At the MS2 level, a (110)-oriented film of Al₂Cu (ca. 12 Å thick, outermost aluminum exchanged for platinum) shows a calculated band gap Eg of 0.0 eV.
At the DFT (PBE) level, TiNbC₂ (112̄0) (R3̄m, No. 166) (6.2 Å thin film) shows a density of states within about 0.2 eV of the Fermi energy of 0.558 states/eV per atom.
According to DFT (PBEsol), ordered Sn₀.₇₅Ge₀.₂₅O₂ (Cmmm, No. 65) has a unit-cell parameter a of 6.614 angstrom, a b lattice parameter of 6.641 angstrom and a lattice parameter c of 6.277 angstrom.
At the PW91 level, the V_Ti× defect (site 3 of 3) in Be₄HfTi₃Si₄ (P2/m, No. 10) (24-atom cell, chemical potentials of the pure elements) (remark: doubtful: it includes the strain energy of another functional's geometry) shows a ΔEf of 3.5 eV.
According to r2SCAN meta-GGA, ordered Ga₀.₅Al₀.₅As (100) (Pmn2₁, No. 31) (12.2 Å thin film) has a γ_surf of 0.8 J m-2.
According to DFT (PBE), MnBi (P6₃/mmc, No. 194) has a unit-cell parameter a of 4.305 angstrom, a lattice parameter c of 5.729 angstrom, a mass per unit volume of 9.534 g cm⁻³, a nearest-neighbor distance averaged over all atoms of 2.866 angstrom and a shortest interatomic distance of 2.864 angstrom. Measurements on it find a = 4.285, c = 6.123 Å (LTP (low-temperature phase), hexagonal, polycrystal, 298 K, annealed melt-spun ribbon, XRD Rietveld refinement) and a density of 9040 kg/m³ (NiAs type).
According to HSE06 hybrid DFT, Hg₆Se₅Te (P3m1, No. 156) has a calculated HOMO-LUMO energy gap ΔEHL of 0.000 eV.
According to MACE-MPA-0 (machine-learned potential), face-centered cubic Pt (111) (11.5 Å thin film) has a γ_surf of 1.7 J m-2. In experiments on Pt (Fm-3m), the mean surface energy is 2.49 J/m² (by extrapolating the liquid's surface tension to 0 K).
At the DFT (PBEsol) level, Mn₂NiSi (100) (I4̄m2, No. 119) (3.6 Å thin film) shows a nearest-neighbor distance averaged over all atoms of 2.345 angstrom, a film thickness t from the outermost nuclear positions of 2.475 angstrom and a shortest interatomic distance of 2.223 angstrom.
According to r2SCAN meta-GGA, Sn₂SiGe₃ (P3m1, No. 156) has a density of states within about 0.4 eV of the Fermi energy of 0.061 states/eV per atom.
According to DFT (PBEsol), NbVO₄ (110) (I4₁md, No. 109) (4.7 Å thin film) has an electron affinity of 5.0 eV.
At the r2SCAN meta-GGA level, a two-dimensional structure of ordered InSe₀.₅S₀.₅ (P6₃mc, No. 186) (number of layers: 2) (remark: doubtful) shows an ionization energy of 6.3 eV.
According to revPBE+D3(BJ), Ca₃BN₃ (110) (P4/mmm, No. 123) (12.5 Å thin film) (remark: doubtful: it includes the strain energy of another functional's geometry) has a γ_surf of 1.0 J m-2.
According to r2SCAN+D3(BJ), the Br_Se defect in SiSeS (Pban, No. 50) (1 of 16 replaced) has a net spin magnetic moment per cell of 1 μ_B and a highest spin magnetic moment among all atomic sites of 0.248 μ_B.
According to DFT (PBEsol), Ga₂Al₂As₃Sb (C2, No. 5) has a unit-cell parameter a of 12.91 angstrom, a b lattice parameter of 5.796 angstrom and a lattice parameter c of 5.797 angstrom.
According to DFT (PBE), the As_S defect (site 1 of 4) in Cd₂Zn₃S₄Se (R3m, No. 160) (6.25% As substitution) (remark: doubtful: the moment doesn't fit the electron count, so bands are partly filled on this k-mesh) has a net spin magnetic moment per cell of 0.778 μ_B and a highest spin magnetic moment among all atomic sites of 0.416 μ_B.